| Crystal | Symmetry | Case | Functional | Remark | Result | lab value |
|---|---|---|---|---|---|---|
| SnGeO2 | P4/nmm | - | rVV10 | doubtful | lowest zone-centre optic mode frequency (negative when imaginary) -45.30 1/cm | - |
| In2GaN2As | Imm2 | - | DFT (PBEsol) | - | lowest zone-centre optic mode frequency (negative when imaginary) 86.88 1/cm | - |
| MgZnO2 | P-4m2 | under biaxial strain of +1% in the (001) plane, other dimensions fixed | rigid-ion Morse (force field) | - | lowest zone-centre optic mode frequency (negative when imaginary) 202.2 1/cm | - |
| CdHgZnSe3 | P3m1 | - | DFT (PBEsol) | - | lowest zone-centre optic mode frequency (negative when imaginary) 24.78 1/cm | - |
| LuScO3 (lutetium scandate) | P3m1 | - | MACE-MPA-0 (machine-learned potential) | - | lowest zone-centre optic mode frequency (negative when imaginary) 139.9 1/cm | - |
| AlBN2 | R3m | under biaxial strain of +0.5% in the (0001) plane | DFT (PBE) | - | lowest zone-centre optic mode frequency (negative when imaginary) 304.2 1/cm | - |
| ScInAl2N4 | P3m1 | -0.75% biaxial strain in the (11-20) plane | DFT (PBE) | - | lowest zone-centre optic mode frequency (negative when imaginary) 83.71 1/cm; mean clamped-ion dielectric constant 5.912; zero-frequency electronic refractive index (directional average) 2.432 | - |
| SrPbO3 | I4/mcm | - | DFT (PBEsol) | - | lowest zone-centre optic mode frequency (negative when imaginary) -128.8 1/cm | - |
| Ga5AlBi6 | Cm | - | PET-OMat-S (machine-learned potential) | - | lowest zone-centre optic mode frequency (negative when imaginary) 26.98 1/cm | - |
| FeCdIn8 | C222 | - | SevenNet-l3i5 (machine-learned potential) | doubtful: it relaxed to a cell whose proportions differ from the given one's by over 8% | lowest zone-centre optic mode frequency (negative when imaginary) 15.63 1/cm | - |
| anatase-type ZrO2 | I41/amd | -2.25% uniaxial strain along [001], other dimensions held | DFT (PBEsol) | - | lowest zone-centre optic mode frequency (negative when imaginary) 125.3 1/cm; mean clamped-ion dielectric constant 4.485; zero-frequency electronic refractive index (directional average) 2.118; refractive index difference ne − no -0.052 | unstrained ZrO2 (baddeleyite, P21/c): size of the birefringence 0.07 (greatest minus least index); unstrained ZrO2 (phase not stated): electronic permittivity 4.8 (refractive index squared), refractive index 2.1 (at 633 nm) |
| CrMn3Ge4 | R3 | - | PET-OMat-S (machine-learned potential) | - | lowest zone-centre optic mode frequency (negative when imaginary) 127.9 1/cm | - |
| Na2NiF6 | Fm-3m | - | PET-OMat-S (machine-learned potential) | - | lowest zone-centre optic mode frequency (negative when imaginary) -102.8 1/cm | - |
| VSSe | - | 2D sheet, biaxial strain ε∥ = +1% | PET-OMat-S (machine-learned potential) | - | lowest zone-centre optic mode frequency (negative when imaginary) 152.5 1/cm | - |
| cubic VFeSb | - | fixed NbFeSb cell | PET-OMat-S (machine-learned potential) | - | lowest zone-centre optic mode frequency (negative when imaginary) 179.8 1/cm | - |
| Pt2NI | P-4m2 | - | MACE-MPA-0 (machine-learned potential) | - | lowest zone-centre optic mode frequency (negative when imaginary) 50.85 1/cm | - |
| Mo2SeTe3 | P3m1 | uniaxially strained by +2% along [11-20] | DFT-LDA | - | lowest zone-centre optic mode frequency (negative when imaginary) 25.65 1/cm | - |
| AlGa | P4/mmm | - | MACE-MPA-0 (machine-learned potential) | - | lowest zone-centre optic mode frequency (negative when imaginary) 127.3 1/cm | - |
| Be (beryllium) | P6_3/mmc | under biaxial strain of +0.8% in the (0001) plane | PET-MAD-S 1.6 (machine-learned potential) | - | lowest zone-centre optic mode frequency (negative when imaginary) 462.0 1/cm | - |
| wurtzite GaN | P63mc | +3% biaxial strain in the (11-20) plane | GFN1-xTB (tight binding) | - | lowest zone-centre optic mode frequency (negative when imaginary) 98.52 1/cm | - |
| AgCuHgI4 | P222 | under biaxial strain of +2.4% in the (100) plane | SevenNet-l3i5 (machine-learned potential) | - | lowest zone-centre optic mode frequency (negative when imaginary) 27.45 1/cm | - |
| Na2SrCdSb2 | Pmc2_1 | - | PET-MAD-S 1.6 (machine-learned potential) | - | lowest zone-centre optic mode frequency (negative when imaginary) 48.01 1/cm | - |
| ScGaAl2N4 | Cm | - | PET-OMat-S (machine-learned potential) | - | lowest zone-centre optic mode frequency (negative when imaginary) 171.5 1/cm | - |
| HfZrO4 (HZO) | P-4m2 | uniaxially strained by -1.5% along [001] | DFT (PBE) | doubtful | lowest zone-centre optic mode frequency (negative when imaginary) 81.92 1/cm | - |
| AgIn | P-6m2 | +2.25% axial strain along [11-20] at fixed cross-section | DFT (PBE) | - | lowest zone-centre optic mode frequency (negative when imaginary) 63.02 1/cm | - |
| K3ClI2 | P-3m1 | under biaxial strain of -2.4% in the (11-20) plane | DFT (PBEsol) | - | lowest zone-centre optic mode frequency (negative when imaginary) 45.14 1/cm; mean clamped-ion dielectric constant 2.853; zero-frequency electronic refractive index (directional average) 1.689 | - |
| Al5PAs2Sb2 | Cm | - | DFT (PBE) | - | lowest zone-centre optic mode frequency (negative when imaginary) 60.96 1/cm | - |
| 4H-silicon carbide | - | under biaxial strain of +1% in the (10-10) plane, other dimensions fixed | DFT (PBEsol) | - | lowest zone-centre optic mode frequency (negative when imaginary) 187.8 1/cm; mean clamped-ion dielectric constant 7.266 | unstrained SiC (4-layer polytype, P63mc): electronic permittivity 6.78 (along c, fit to measured refractive indices) |
| SnGeO4 | Cmmm | - | DFT (PBEsol) | - | lowest zone-centre optic mode frequency (negative when imaginary) 111.7 1/cm | - |
| TiYTa2O8 | C2 | - | MACE-MPA-0 (machine-learned potential) | - | lowest zone-centre optic mode frequency (negative when imaginary) 94.84 1/cm | - |
| Hg6SSe5 | R3 | - | SevenNet-l3i5 (machine-learned potential) | - | lowest zone-centre optic mode frequency (negative when imaginary) 21.34 1/cm | - |
| Sc2GaN3 | Immm | +3.6% axial strain along [100] at fixed cross-section | PET-OMat-S (machine-learned potential) | - | lowest zone-centre optic mode frequency (negative when imaginary) 57.49 1/cm | - |